crystal & space group & system & method & result & observed \\
\hline
L12 ThRh₃ & - & - & rVV10 & atomic volume 18.2 Å3/atom & volume = 17.73 Å³/atom (diffraction) \\
Y₂Mo₄O₁₅ & #14 & geometry: r2SCAN & HSE06 & calculated VBM–CBM gap 4.80 eV & band gap = 3.5 eV (monoclinic, powder, UV-vis diffuse reflectance) \\
scheelite-type strontium molybdate(VI) & - & - & PBE+D3 & ω_max(Γ) with LO-TO splitting 893 1/cm & - \\
ferrous orthotitanate & #74 & - & r2SCAN0 & lattice parameter a 5.831 Å; b lattice parameter 5.930 Å; lattice parameter c 8.871 Å & - \\